We ran r²SCAN+rVV10 on BP [P-6m2, No. 187] (uniaxially strained by -2% along [1-100]) (remark: without LO-TO splitting) and found that its highest zone-center phonon frequency is 1020 cm⁻¹. In the lab, unstrained BP (zinc blende, F-43m) shows a highest zone-centre phonon of 794 cm⁻¹ (300 K, Raman scattering). When AlSiTe3 [C2/m] is calculated with hybrid DFT (HSE06), the calculated smallest direct gap is 1.810 eV. When RuV$_2$Ti [Immm, No. 71] is calculated with r²SCAN+rVV10, the volume is 13.8 Å³ per atom. When Cd$_4$CsP$_3$ [P4/mmm, No. 123] is calculated with hybrid DFT (HSE06), the calculated smallest direct gap is 1.202 eV. When 3R-TaS$_2$ ((0001) in-plane biaxial strain of -2%) is calculated with optB88-vdW, the density of states within about 0.2 eV of the Fermi level is 0.770 states/eV per atom, the mean Fermi velocity is 2.620 10⁵ m/s, the energy relative to the unstrained cell is 13.71 meV/atom and the mean in-plane stress, positive in tension is -5.546 GPa. We ran hybrid DFT (HSE06) on chalcopyrite MgGeSb$_2$ and found that its lattice constant a is 6.423 Å, its lattice constant c is 12.15 Å, its density is 4.511 g/cm³, its mean distance to the nearest neighbour is 2.692 Å and its mean distance from Ge to its 4 nearest neighbours is 2.650 Å. We ran SG4 on GaPdNb [Fmm2, No. 42] and found that its density of states within about 0.4 eV of the Fermi level is 0.418 states/eV per atom. When Al$_5$P$_2$Sb$_3$ [Imm2, No. 44] is calculated with DFT-PBEsol, the hole mass (harmonic mean over directions) is 0.317 m_e, the shear modulus (Hill average) is 34.41 GPa, the Young's modulus (Hill average) is 87.60 GPa, the Poisson's ratio (Hill average) is 0.273 and the Vickers hardness (empirical estimate) is 5.195 GPa. We ran DFT (r2SCAN) on AuKI$_2$ [C2/m, No. 12] and found that its mean electronic relative permittivity is 2.669 and its long-wavelength refractive index (mean over directions) is 1.634. When MoZrSe$_4$ [C2/m, No. 12] is calculated with hybrid DFT (HSE06), the density of states within about 0.2 eV of the Fermi level is 0.148 states/eV per atom, the spin polarisation near the Fermi level is 86.92 % and the largest spin moment on one atom is 1.862 μB. When GaAgZr$_2$ [P4/mmm, No. 123] is calculated with OFR2, the density of states within about 0.2 eV of the Fermi level is 0.864 states/eV per atom and the mean Fermi velocity is 3.805 10⁵ m/s. We ran DFT-PBEsol on CsInH4 [F-43m] (remark: without LO-TO splitting) and found that its highest zone-center phonon frequency is 1624 cm⁻¹. We ran DFT-PBEsol on ZnCu$_2$SiO$_4$ [C2/m, No. 12] and found that its formation energy is -1.50 eV per atom. We ran DFT-PBEsol on Al$_4$N$_2$PAs [I-42m, No. 121] and found that its formation energy is -0.66 eV per atom. We ran CHGNet 0.3.0+D3(BJ) (machine-learned potential) on Cs$_2$SeI$_4$ [I4/mmm, No. 139] ((001) in-plane biaxial strain of -1.2%) and found that its volume is 48.9 Å³ per atom. When MoNbTiSi [P4mm, No. 99] is calculated with DFT-PBEsol, the bulk modulus is 193 GPa. When CrReB$_2$ [Amm2, No. 38] is calculated with DFT (LDA), the formation energy is -0.43 eV per atom. We ran HISS on Hf3Se2 [I4/mmm] and found that its calculated band gap is 0.00 eV. When Ca$_3$PBr$_3$ [Pm-3m, No. 221] is calculated with DFT (LDA), the bulk modulus is 48 GPa. We ran hybrid DFT (HSE06) on GaAgBa [P4/nmm, No. 129] and found that its volume is 29.8 Å³ per atom. We ran HISS+SOC on TaHf$_3$O [Pm-3m, No. 221] and found that its volume is 17.4 Å³ per atom. We ran DFT-PBEsol on Pb3W2N6 [I4/mmm] (on the lattice of Ca3W2N6) (remark: without LO-TO splitting) and found that its highest zone-center phonon frequency is 891 cm⁻¹. When SeS [P1, No. 1] (under biaxial strain of +3% in the (010) plane, other dimensions fixed) is calculated with HSE06+D3, the calculated smallest direct gap is 2.665 eV, the energy relative to the unstrained cell is 8.933 meV/atom and the mean in-plane stress, positive in tension is 1.659 GPa. We ran hybrid DFT (HSE06) on Ba2Zn2SiGa [P-6m2] and found that its density of states within about 0.2 eV of the Fermi level is 0.476 states/eV per atom.